optB86b-vdW run on Cu3MgNi2 [C2/m], substitutional Pt on the Cu site, on 1 of 18 sublattice sites finished: density of electronic states g(E) within roughly 0.4 eV on either side of the Fermi level = 0.654 states/eV per atom
PBEsol run on ordered ZnS0.375Se0.625 [R3m], neutral S monovacancy (site 1 of 3), 48 atoms per supercell finished: theoretical largest gap near EF = 1.265 eV, theoretical HOMO-LUMO energy gap ΔEHL = 1.265 eV
r2SCAN run on GaNi2Sc4Zn [R-3m], substitutional Pt on the Ni site, on 1 of 8 sublattice sites finished: density of electronic states g(E) within roughly 0.4 eV on either side of the Fermi level = 0.628 states/eV per atom
HSE06 run on MgNiSi [I4/mmm], neutral Ni vacancy, 30-atom cell finished: density of electronic states g(E) within roughly 0.4 eV on either side of the Fermi level = 0.300 states/eV per atom
PBEsol run on Ru4VZr5 [P4/mmm] (remark: not the ground state; doubtful; without LO-TO splitting) finished: maximum zone-center phonon frequency (no LO-TO splitting) = 270 cm-1
r2SCAN run on MnRh2Ti [P4/mmm], neutral Ti monovacancy, 32 atoms per supercell finished: mean radial displacement of the defect's first coordination shell (positive outward) = 0.017 angstrom, maximum displacement of a host atom from its unrelaxed position = 0.099 angstrom
HSE06 run on NbSeI [F-43m], (001) surface, 10.7 Å film (remark: doubtful: it includes the strain energy of another functional's geometry) finished: specific surface energy = -0.04 J m-2
r2SCAN run on rutile vanadium dioxide [P4_2/mnm], substitutional Ti on the vanadium site, on 1 of 8 sublattice sites finished: a-axis length = 4.545 angstrom, c lattice constant = 2.853 angstrom, average bond length at the dopant site (6 nearest neighbors) = 1.955 angstrom, per-atom volume change ΔV/V0 = 1.014 %
BEEF-vdW run on Mg3S2Se [Cc], neutral Mg monovacancy (site 3 of 3), 48-site supercell, all Δμ = 0 relative to the elemental phases finished: ΔEf = 5.45 eV
HSE06 run on Ca2Ga2Al5 [P4/mmm], neutral Al vacancy (12-fold site), 36-atom cell, from the pure elements (remark: doubtful: it includes the strain energy of another functional's geometry) finished: ΔEf = 0.30 eV
HSE06 run on C2CrO6Tl [R-3], neutral Cr self-interstitial, 30 atoms per supercell finished: theoretical largest gap near EF = 1.925 eV, theoretical HOMO-LUMO energy gap ΔEHL = 1.925 eV, M_tot per cell = 15 Bohr magnetons, maximum spin magnetic moment on a single atom = 3.640 Bohr magnetons
PBEsol run on Cl2F4Rb2W [C2/m] finished: density of electronic states g(E) within roughly 0.2 eV on either side of the Fermi level = 1.186 states/eV per atom, isotropic shear modulus μ (Hill approximation) = 7.34 GPa, modulus of elasticity (Hill average) = 19.12 GPa, polycrystalline Poisson's ratio ν (Hill average) = 0.302, polycrystalline longitudinal elastic wave velocity vl = 2.441 km/s, polycrystalline shear wave velocity = 1.299 km/s
LDA run on Nb3Te2 [I4/mmm], ultrathin sheet, 1 layer thick finished: density of electronic states g(E) within roughly 0.2 eV on either side of the Fermi level = 0.480 states/eV per atom
r²SCAN+rVV10 run on NiPtTe10 [C2/m] finished: density of electronic states g(E) within roughly 0.4 eV on either side of the Fermi level = 0.380 states/eV per atom
vdW-DF-cx run on Rh3Ta2 [Fdd2], (1 0 0) face, 9.4 Å thick finished: workfunction = 4.88 eV
BLYP run on MoSi2 (molybdenum disilicide) [Pnma] (remark: doubtful: it includes the strain energy of another functional's geometry) finished: formation energy per atom = -0.16 eV per atom; vs experiment: MoSi2 (I4/mmm): formation enthalpy -137.1 kJ/mol (298 K, combustion calorimetry)
r²SCAN+rVV10 run on F5Fr2OV [I4mm], (1 0 0) face, 12.7 Å thick finished: valence band maximum below the vacuum level = 7.64 eV
r2SCAN run on As7Ga4In3 [P1], neutral Ga monovacancy (site 4 of 4), 28 atoms per supercell finished: theoretical largest gap near EF = 0.397 eV, theoretical HOMO-LUMO energy gap ΔEHL = 0.000 eV
HSE06 run on AlCr4 [I4/m], (1 1 0) face, 9.0 Å thick finished: theoretical band gap = 0.00 eV
HSE06 run on Sc2SbBi [Pbcm], (010) surface, 10.8 Å film (remark: doubtful: it includes the strain energy of another functional's geometry) finished: specific surface energy = 0.88 J m-2
LDA run on Hf4ZrS4Se6 [Cm] finished: theoretical band gap = 0.43 eV
PET-OMat-S (machine-learned potential) run on Cs2TaCl6 [P-3m1] finished: formation energy per atom = -1.85 eV per atom; vs experiment: Cs2TaCl6 (Fm-3m): formation enthalpy -1711 kJ/mol, or -1.97 eV/atom (single crystal, 298 K)
LDA+U run on scheelite-type yttrium orthovanadate, substitutional Pt on the vanadium site, on 1 of 4 sublattice sites finished: M_tot per cell = 1 Bohr magnetons, maximum spin magnetic moment on a single atom = 0.349 Bohr magnetons
r2SCAN run on hexagonal GST-147 [P-3m1], substitutional Pt on the Sb site (site 1 of 2), on 1 of 16 sublattice sites (remark: doubtful: it includes the strain energy of another functional's geometry) finished: substitution energy E_sub = 0.44 eV
rev-vdW-DF2 run on C3GaNSi3 [Pm] finished: average volume per atom = 10.7 A^3/atom
PBEsol run on AgHfInS3 [Cmcm], (1 1 0) face, 3.5 Å thick finished: specific surface energy = 0.80 J m-2
OFR2 run on Ge2PV6 [P31m], neutral vanadium monovacancy (14-fold site), 27 atoms per supercell finished: density of electronic states g(E) within roughly 0.4 eV on either side of the Fermi level = 0.785 states/eV per atom
HSE06 run on HfMnRhTi, (110) thin film, ~9 Å thick, outermost Mn replaced by Cu finished: workfunction = 4.11 eV
r2SCAN run on Au2Ga2Y [I4/mmm], (1 0 0) face, 6.0 Å thick finished: mean NN distance = 2.678 angstrom, film thickness measured between the outermost atomic centers = 4.242 angstrom, separation of the closest pair of atoms = 2.557 angstrom
r2SCAN run on MoSi5C6 [P3m1], Ga substituting for Si (site 4 of 5), 1 in 20 finished: density of electronic states g(E) within roughly 0.4 eV on either side of the Fermi level = 0.192 states/eV per atom
r2SCAN run on Ti2Fe3Ge2 [R3m] finished: density of electronic states g(E) within roughly 0.4 eV on either side of the Fermi level = 0.573 states/eV per atom, DOS spin polarization near EF = -39.87 %, maximum spin magnetic moment on a single atom = 1.627 Bohr magnetons
PBEsol+D3(BJ) run on Al4AsGa2Sb5 [P3m1], substitutional Pb on the Al site (site 2 of 4), on 1 of 16 sublattice sites (remark: doubtful: it includes the strain energy of another functional's geometry) finished: substitution energy E_sub = 1.26 eV